Computed values

In the lab, CsCl (Pm-3m) shows a band gap of 8.2 eV. We ran HSE06@PBE on CsCl in #194 and found that its calculated smallest direct gap is 5.746 eV.
We ran MACE-MPA-0 (machine-learned potential) on SiGe₃C₄ in #215 (+1.5% (111) biaxial strain) and found that its volume is 12.2 Å³ per atom.
When SnGe₃Se₃Te in #6 is calculated with rev-vdW-DF2, the hole mass (harmonic mean over directions) is 0.347 m_e.
When Ba₆IrMn₅O₁₈ in #156 is calculated with PBE+U, the largest spin moment on one atom is 3.990 μB.
When SnSi7C8 in R3m (-1% uniaxial strain along [0001]) is calculated with DFT (PBE) (remark: doubtful: the gap is so narrow that the bands may be inverted), the electron effective mass is 0.31 electron masses.
When Mg3SeTe2 in Immm is calculated with DFT (PBEsol), the density is 4.714 g/cm³, the mean distance to the nearest neighbour is 2.817 Å, the lattice constant a is 4.062 Å, the lattice constant b is 5.766 Å, the lattice constant c is 12.24 Å and the mean distance from the Mg site to its 6 nearest neighbours is 2.884 Å.
When Fe₅ZnO₈ in #216 (uniaxial [110] strain of +1.2%) is calculated with DFT (PBE), the volume is 10.9 Å³ per atom.
We ran DFT (PBE) on Ti₂MnCo in #123 and found that its magnetic moment is 0.04 μB per atom.
When In3GaAl4O12 in R3 (at 20 GPa) is calculated with DFT (PBE) (remark: doubtful), the hole mass (harmonic mean over directions) is 3.056 m_e.
We ran DFT (r2SCAN) on Hf₂NbTi₂C₅ in #160 (+1.5% (0001) biaxial strain) and found that its density of states within about 0.2 eV of the Fermi level is 0.217 states/eV per atom, its energy relative to the unstrained cell is 9.052 meV/atom and its mean in-plane stress, positive in tension is 8.424 GPa.
When Li₂PbSi in #194 (2 GPa) is calculated with LAK, the volume is 22.1 Å³ per atom.
We ran DFT (PBE) on Ca₂Sb in #139 and found that its formation energy is -0.90 eV per atom.
We ran DFT (PBEsol) on ZrTiO₄ in #7 (uniaxially strained by +1.5% along [100], zero transverse strain) (remark: doubtful) and found that its electron effective mass is 1.81 electron masses.
When a 2D slab of FeGaO₂Br₂ (cell parameters taken from FeGaO₂Cl₂) is calculated with hybrid DFT (HSE06) (remark: doubtful), the ionization energy is 7.31 eV.
Measurements on NaOH (P21/m) find a volume of 10.98 Å³/atom (diffraction). When NaOH in #11 is calculated with DFT (LDA), the volume is 9.3 Å³ per atom.
We ran DFT (r2SCAN) on PbCdSeTe in #160 and found that its calculated band gap is 0.31 eV.
We ran DFT (r2SCAN) on ThBi₂ in #129 (1 GPa) and found that its change in volume is -1.444 %.
We ran PET-OMat-S (machine-learned potential) on La₃CoBr₃ in #221 (remark: without LO-TO splitting) and found that its highest zone-center phonon is 168 cm⁻¹.
We ran PW91 on cubic TaC and found that its density of states within about 0.2 eV of the Fermi level is 0.323 states/eV per atom and its mean Fermi velocity is 9.389 10⁵ m/s.
We ran DFT (LDA) on Cr₂Nb₂C₃Si in #156 ((0001)-plane biaxial strain: +1%, cell clamped out of plane) and found that its density of states within about 0.4 eV of the Fermi level is 0.740 states/eV per atom, its spin polarisation near the Fermi level is 14.65 %, its largest spin moment on one atom is 1.181 μB, its energy relative to the unstrained cell is 3.495 meV/atom and its mean in-plane stress, positive in tension is 5.566 GPa.
When CdSnSe₂ in #129 is calculated with MACE-MPA-0 (machine-learned potential) (remark: doubtful: it includes the strain energy of another functional's geometry), the formation energy is -0.27 eV per atom.
When Bi₂Sb₂Se₃Te₃ in #8 is calculated with DFT (LDA) (remark: doubtful: it includes the strain energy of another functional's geometry), the formation energy is -0.20 eV per atom.
When InGaNAs in #160 (-2% (112̄0) biaxial strain) is calculated with DFT (LDA), the volume is 18.2 Å³ per atom.
We ran EAM (force field) on TiCoAgAl in #99 (remark: doubtful: it relaxed to a cell whose proportions differ from the given one's by over 8%) and found that its volume is 15.7 Å³ per atom.
When cubic perovskite BaMoO₃ in #221 (5 GPa) is calculated with DFT (PBE), the calculated band gap is 0.00 eV.
We ran MACE-MPA-0 (machine-learned potential) on a sheet of HfSnSe2Te2 and found that its formation energy is -0.67 eV per atom.
We ran PBE+U on La3CoO6 in Cmc21 and found that its formation energy is -3.26 eV per atom.
We ran vdW-DF2 on ZnCu in #99 (remark: doubtful) and found that its density of states within about 0.2 eV of the Fermi level is 0.246 states/eV per atom.
When SrC2N2Se2 in C2/c (-2.4% uniaxial strain along [001]) is calculated with DFT (PBEsol), the volume is 19.9 Å³ per atom.
When CoPtCu₆ in #187 is calculated with DFT (PBEsol), the volume is 11.8 Å³ per atom.
We ran DFT (r2SCAN) on Zr₆CN₅ in #10 (uniaxial [100] strain of +3.6%) and found that its longest distance from N to its first shell of neighbours is 2.387 Å and its mean transverse strain is -0.842 %.
We ran hybrid DFT (HSE06) on GeSi₅C₆ in #156 and found that its calculated band gap is 2.61 eV.